cupric selenide (CuSe) (F-43m) was studied in DFT (PBE), where its density of states within about 0.2 eV of the Fermi energy equals 0.842 states/eV per atom and its Fermi velocity averaged over the Fermi surface equals 5.089 10⁵ m/s.
Within DFT (r2SCAN), L12 FePd3 (Pm-3m) is found to have a density of states within about 0.2 eV of the Fermi energy of 0.601 states/eV per atom, a Fermi velocity averaged over the Fermi surface of 3.655 10⁵ m/s, a near-EF spin polarization of -50.77 % and a max. atomic spin moment ms of 3.512 Bohr magnetons. When it is measured, the ordered moment is 2.73 μB (AuCu3 type, for Fe, literature value, atomic order possibly incomplete).
L12 Ni3Ge (Pm-3m) (in the unit cell of Ni3Si) was studied in DFT (PBEsol) (remark: doubtful), where its density of states within about 0.2 eV of the Fermi energy equals 0.469 states/eV per atom.
Ni4Ag3In3 (P2/m) was studied in DFT (PBE), where its density of states within about 0.2 eV of the Fermi energy equals 0.598 states/eV per atom.
Within DFT (r2SCAN), ZrTi3Si2Ge2 (Pm) (-0.5% biaxial strain in the (001) plane) is found to have a density of states within about 0.2 eV of the Fermi energy of 0.362 states/eV per atom, an energy relative to the unstrained structure of 0.698 meV per atom and an avg. in-plane stress (+ = tension) of -1.301 GPa.
Within SCAN, B2 LuAu (Pm-3m) (under biaxial strain of -3% in the (111) plane) is found to have a density of states within about 0.2 eV of the Fermi energy of 0.432 states/eV per atom, a Fermi velocity averaged over the Fermi surface of 8.101 10⁵ m/s, an energy relative to the unstrained structure of 24.68 meV per atom and an avg. in-plane stress (+ = tension) of -5.929 GPa.
MnPd (R-3m) was studied in AM05 (remark: not the ground state), where its density of states within about 0.2 eV of the Fermi energy equals 0.735 states/eV per atom, its Fermi velocity averaged over the Fermi surface equals 4.818 10⁵ m/s, its near-EF spin polarization equals -55.44 % and its max. atomic spin moment ms equals 3.773 Bohr magnetons. Measurements on MnPd (P4/mmm) find an ordered moment of 4.4 μB (for Mn, neutron diffraction).
Within SCAN, Au4C2Ge (R3m) is found to have a density of states within about 0.2 eV of the Fermi energy of 0.405 states/eV per atom.
V2NbW2C5 (R-3m) (at 10 GPa) was studied in DFT (PBE), where its density of states within about 0.2 eV of the Fermi energy equals 0.428 states/eV per atom.
Within AM05, Ta (Im-3m) is found to have a density of states within about 0.2 eV of the Fermi energy of 1.294 states/eV per atom and a Fermi velocity averaged over the Fermi surface of 6.153 10⁵ m/s.
GaAlCO (P3m1) (at 20 GPa) was studied in DFT (PBEsol) (remark: doubtful: the average over energy may be far from the value at the Fermi level itself, and can even change the other way), where its density of states within about 0.2 eV of the Fermi energy equals 0.100 states/eV per atom.
palladium monogermanide (PdGe) (Pmma) was studied in DFT (r2SCAN), where its density of states within about 0.2 eV of the Fermi energy equals 0.325 states/eV per atom.
Within LAK, HfW3C4 (P-43m) is found to have a density of states within about 0.2 eV of the Fermi energy of 0.447 states/eV per atom.
ordered AgCd0.5Mg0.5 (Pmm2) (in the unit cell of Ag2CdTl) was studied in DFT (LDA), where its density of states within about 0.2 eV of the Fermi energy equals 0.381 states/eV per atom.
Within DFT (PBEsol), AgTiS2 (R3m) is found to have a density of states within about 0.2 eV of the Fermi energy of 0.522 states/eV per atom and a Fermi velocity averaged over the Fermi surface of 3.626 10⁵ m/s.
Within DFT (r2SCAN), lanthanum iron oxide (LaFeO3) (Pm-3m) is found to have a density of states within about 0.2 eV of the Fermi energy of 0.334 states/eV per atom, a near-EF spin polarization of -43.01 % and a max. atomic spin moment ms of 3.277 Bohr magnetons. In the lab, LaFeO3 (orthorhombic perovskite, Pnma) shows an ordered moment of 4.6 μB (for Fe).